DFT-LDA gives the (100) surface of In3AsSb2 in I-4m2 (6.8 Å film) (remark: doubtful: the gap is so narrow that the bands may be crossed or inverted) a calculated band gap of 0.11 eV.
TPSS predicts that ordered TiW0.5Mo0.5S4 in Pmm2 has a calculated band gap of 0.00 eV.
DFT (PBEsol) predicts that an atomically thin sheet of ordered SnS0.5Se0.5 has a calculated band gap of 0.95 eV.
revPBE gives the (11-20) surface plane of CdSiP2 in R3m (7.8 Å thick film) a calculated band gap of 0.53 eV. When bulk CdSiP2 (I-42d) is measured, the band gap is 2.2 eV.
HSE06@PBE gives an atomically thin sheet of AlSe in C2/m (1L) a calculated band gap of 2.33 eV.
PBE0@PBE predicts that the (110) surface plane of zinc-blende AlP (5.8 Å thick film) has a calculated band gap of 1.76 eV. In experiments on bulk AlP (sphalerite, F-43m), the band gap is 2.5 eV (298 K).
DFT (PBEsol) predicts that an atomically thin sheet of ordered Hf0.5Zr0.5Te0.25SSe0.75 has a calculated band gap of 0.00 eV.
DFT (PBEsol) predicts that the (001) surface plane of AlGaInN3 in P21 (9.8 Å thick film) has a calculated band gap of 1.61 eV.
PBE+D3 predicts that InSe in R3m has a calculated band gap of 0.32 eV. As measured, it has a band gap of 1.32 eV (rhombohedral, indirect).
HSE06 hybrid DFT predicts that Al2BaTe4 in I422 has a calculated band gap of 2.11 eV.
optB88-vdW predicts that an atomically thin sheet of WSSe in Pm (2 ML) has a calculated band gap of 1.23 eV. In the lab, WSSe (P3m1) shows an optical gap of 1.9 eV (film, 1 layer, 0 K, photoluminescence).
vdW-DF2 gives MnSb in P63/mmc a calculated band gap of 0.00 eV.
vdW-DF-cx gives the (001) surface of Co in Fm-3m (15.6 Å film) a calculated band gap of 0.00 eV. In the lab, bulk Co (A1, Fm-3m) shows a band gap of 0 eV (metallic, no gap).
WC predicts that the (001) surface of KF in Fm-3m (8.1 Å film) (remark: doubtful: the pseudopotential, basis or grid may have caused an error) has a calculated band gap of 5.45 eV. In the lab, bulk KF (Fm-3m) shows a band gap of 10.9 eV.
HSE06 hybrid DFT predicts that the (11-20) surface plane of ordered PbS0.5Te0.5 in R-3m (4.4 Å thick film) has a calculated band gap of 2.10 eV.
DFT (PBEsol) gives ordered Na2Si0.5Ge0.5S3 in Cm a calculated band gap of 2.27 eV.
DFT (PBEsol) predicts that the (001) surface plane of NbYO4 in P2/c (7.9 Å thick film) has a calculated band gap of 3.58 eV. Measurements on bulk NbYO4 (monoclinic fergusonite, C2/c) find a band gap of 4.56 eV (powder, 300 K, diffuse reflectance).
HSE06@PBE predicts that an atomically thin sheet of ZrSSe in P3m1 (1L) has a calculated band gap of 1.62 eV. Experimentally, bulk ZrSSe (alloy, P-3m1) has a band gap of 1.32 eV (optical absorption).
r²SCAN+D3(BJ) predicts that SnTiSe2Te2 in Pm has a calculated band gap of 0.00 eV.
DFT (PBE) predicts that the (11-20) surface plane of ordered Ga0.5Al1.5O3 in R-3 (9.7 Å thick film) has a calculated band gap of 3.16 eV. As measured, Ga0.5Al1.5O3 (alloy, R-3c) has a band gap of 7.88 eV (film, XPS energy-loss onset).
DFT-LDA predicts that zinc-blende Si0.5Ge0.5 has a calculated band gap of 0.52 eV. In experiments on Si0.5Ge0.5 (alloy, amorphous), the optical gap is 1.43 eV (film, hydrogenated a-Si,Ge:H, about 50 at.% Ge, magnetron sputtered, Tauc plot).
DFT (PBEsol) predicts that the (100) surface plane of Co2CeSi2 in I4/mmm (3.9 Å thick film) has a calculated band gap of 0.00 eV. In the lab, bulk Co2CeSi2 (I4/mmm) shows a band gap of 0 eV (a metal, no gap).
DFT (PBE) predicts that the (100) surface of YZnAsO in P4/nmm (4.0 Å film) has a calculated band gap of 1.02 eV. In the lab, bulk YZnAsO (P4/nmm) shows a band gap of 1.9 eV (optical).
rev-vdW-DF2 gives Cr2ReMoO12 in Pm a calculated band gap of 0.00 eV.
HSE06@PBE predicts that tetragonal SiS2 has a calculated band gap of 4.30 eV.
DFT (PBEsol) gives the (001) surface plane of Al3Ag in C2/m (14.4 Å thick film) a calculated band gap of 0.00 eV.
GLLB-SC predicts that ordered In0.5Ga0.5N in P3m1 has a calculated band gap of 1.08 eV. Experiment gives In0.5Ga0.5N (alloy, wurtzite, P63mc) a band gap of 1.75 eV (film, 295 K, optical absorption).
HSE06 hybrid DFT gives the (111) surface plane of antifluorite Li2Se (6.9 Å thick film) a calculated band gap of 4.01 eV.
HSE06 hybrid DFT gives the (100) surface plane of ordered AlP0.5As0.5 in P-4m2 (13.9 Å thick film) a calculated band gap of 1.62 eV.
PBE+D3 predicts that ordered Mg0.25Zn0.75O in Amm2 has a calculated band gap of 1.33 eV. Experiment gives Mg0.25Zn0.75O (alloy, P63mc) a band gap of 3.83 eV (film, optical absorption).
DFT (PBEsol) predicts that SrCaTiSnO6 in Pmmm has a calculated band gap of 2.78 eV.
DFT (PBE) gives the (010) surface plane of ScGe in Cmcm (15.2 Å thick film) a calculated band gap of 0.00 eV.